Simulation summary

When CdI2-type stannic selenide ((0001) in-plane biaxial strain of -0.5%) is calculated with PBE+D3(BJ), the lattice parameter along the a axis is 3.822 Å, the unit-cell edge length c is 6.042 Å, the crystallographic density D$_{x}$ is 6.009 g/cm³, the average nearest-neighbor distance is 2.726 Å, the shortest bond length from Sn to its first coordination sphere is 2.726 Å and the longest Sn–neighbour distance in the first coordination sphere is 2.726 Å. Measurements on unstrained SnSe2 (CdI2 type (C6), P-3m1) find a = 3.811 Å. Measurements on unstrained SnSe2 (trigonal, P-3m1) find a density of 6.01 g/cm³.
When W2S3Se (P3m1) (-2.4% biaxial strain in the (0001) plane) is calculated with GFN1-xTB (tight binding), the average volume per atom is 16.7 Å³ per atom.
When ordered AlAs$_{0.5}$Sb$_{0.5}$ (P3m1, trigonal) is calculated with LDA, the elastic constant C$_{13}$ is 30.42 GPa, the elastic constant C$_{33}$ is 135.1 GPa, the elastic constant C$_{44}$ is 28.58 GPa, the Hill-averaged Poisson ratio is 0.264, the Vickers hardness predicted by an empirical model is 5.356 GPa and the longitudinal acoustic velocity (polycrystalline average) is 5.182 km/s.
When Zn$_{6}$K$_{2}$O$_{7}$ (P4$_{2}$/mnm, tetragonal) ((001) in-plane biaxial strain of -2.4%) is calculated with r2SCAN, the average electron effective mass is 0.28 m_e.
We ran PBE on cubic strontium tin oxide (at 12 gigapascals) and found that its average volume per atom is 12.9 Å³ per atom. Experimentally, SrSnO3 (Pnma) at ambient pressure has a volume of 13.13 Å³/atom (diffraction).
When a sheet of In2Sb2S3Te2Se (on the lattice of Bi2Sb2S3Te2Se) is calculated with GLLB-SC, the directionally averaged hole effective mass (harmonic mean) is 0.295 m_e.
When a 2D sheet of ordered Sb$_{2}$Se$_{1.5}$Te$_{1.5}$ (uniaxial ε = +0.75% along the shortest lattice translation) is calculated with HSE06@PBE, the IP is 5.43 eV.
We ran PW91 on a 2D sheet of ordered Si$_{0.75}$Ge$_{0.25}$S$_{0.25}$Se$_{1.75}$ (remark: doubtful) and found that its electron work function is 5.53 eV.
When Na2Pt (P63/mmc) is calculated with optB88-vdW, the average volume per atom is 21.0 Å³ per atom.
We ran PBE+D3(BJ) on TiPBr (P3m1, trigonal) ((0001) in-plane biaxial strain of -1%) (remark: doubtful) and found that its average high-frequency dielectric constant is 16.22 and its n$_{avg}$ (long-wavelength limit, mean over directions) is 4.028.
When α-quartz silicon(IV) oxide (P3$_{1}$21, trigonal) ((0001) in-plane biaxial strain of -1.5%, no out-of-plane cell relaxation) is calculated with PET-OMat-S (machine-learned potential), the frequency of the lowest Γ-point optical mode (negative values denote imaginary frequencies) is 122.6 cm^-1.
When Sb$_{2}$O$_{4}$Se (C2/m, monoclinic) (at 6 gigapascals) is calculated with LDA, the calculated band gap is 0.00 eV.
We ran LDA on niobium stannide (Pm$\bar{3}$m, cubic) (remark: doubtful: the k-mesh, or the interpolation on it, may be too coarse) and found that its DOS within ~0.2 eV of E$_{F}$ is 0.995 states/eV per atom and its mean Fermi velocity ⟨v$_{F}$⟩ is 3.138 10⁵ m/s.
When CdAg$_{7}$ (Cmmm, orthorhombic) ((010) in-plane biaxial strain of +2%) is calculated with PET-OMat-S (machine-learned potential), the E(ε) − E(0) is 2.311 meV per atom and the average in-plane stress (tensile positive) is 0.932 GPa.
We ran LAK on α-caesium lead bromide (+1.5% [110] uniaxial strain) and found that its average volume per atom is 43.1 Å³ per atom. When unstrained CsPbBr3 (Pm-3m) is measured, the volume is 40.45 Å³/atom (diffraction).
We ran PBEsol on a 2D sheet of arsenic(III) selenide (uniaxial ε = +0.8% along the shortest lattice translation) and found that its electron affinity (EA) is 3.79 eV.
We ran PBEsol on TiPbO$_{2}$S (P4/mmm, tetragonal) and found that its average volume per atom is 15.2 Å³ per atom.
When ZnGeN2 (P-6m2) (at 1.5 GPa) is calculated with r²SCAN+rVV10, the DOS within ~0.2 eV of E$_{F}$ is 0.349 states/eV per atom.
When ordered In$_{0.25}$Ga$_{0.75}$P$_{0.75}$Sb$_{0.25}$ (Pmm2, orthorhombic) is calculated with PBEsol+D3(BJ), the DOS within ~0.2 eV of E$_{F}$ is 0.021 states/eV per atom.
We ran r2SCAN on NiNaTlF$_{4}$ (I4mm, tetragonal) and found that its calculated band gap is 2.55 eV.
We ran r2SCAN on TiPbO$_{2}$Te (I4mm, tetragonal) (at 10 gigapascals) and found that its DOS within ~0.2 eV of E$_{F}$ is 0.245 states/eV per atom.
We ran PBE on wurtzite gallium mononitride (+1% [0001] uniaxial strain) and found that its average volume per atom is 12.0 Å³ per atom. When unstrained GaN (P63mc) is measured, the volume is 11.52 Å³/atom (diffraction).
We ran PBEsol on Co2NiSi6 (P-3m1) (-0.5% biaxial strain in the (0001) plane) and found that its DOS within ~0.2 eV of E$_{F}$ is 0.215 states/eV per atom, its E(ε) − E(0) is 0.754 meV per atom and its average in-plane stress (tensile positive) is -2.034 GPa.
When CrZrSi (Pnma, orthorhombic) is calculated with PBE, the ΔE$_{f}$ is -0.60 eV/atom.